Calculated properties

At the PET-OMat-S (machine-learned potential) level, Ca8Ni3Pt (space group Pm) shows a V/N of 29.1 A^3/atom.
According to GGA-PBEsol, TaP (space group I4₁md, #109) (uniaxially strained by +0.8% along [110]) has a V/N of 15.5 A^3/atom.
According to GGA-PBEsol, PbCdSTe (space group R3m) has a V/N of 26.2 A^3/atom.
According to mBEEF, Pu2C3-type Y₂C₃ (uniaxially strained by -1% along [110]) has a V/N of 14.1 A^3/atom.
According to r2SCAN meta-GGA, Be₅Fe (space group F4̄3m, #216) (uniaxially strained by +1.5% along [001]) has a V/N of 8.5 A^3/atom.
At the BEEF-vdW level, Sc₃Co₂Ga (space group P4/mmm, #123) ((100)-layered antiferromagnetic order) shows a V/N of 16.5 A^3/atom.
According to rev-vdW-DF2, PbS (space group P6₃mc, #186) has a V/N of 29.5 A^3/atom. When PbS (Fm-3m) is measured, the volume is 26.06 Å³/atom (250 K, diffraction).
At the GGA-PBEsol level, Mo₄Ru₆CoNi (space group Cm, #8) (uniaxially strained by -0.75% along [001]) shows a V/N of 13.5 A^3/atom.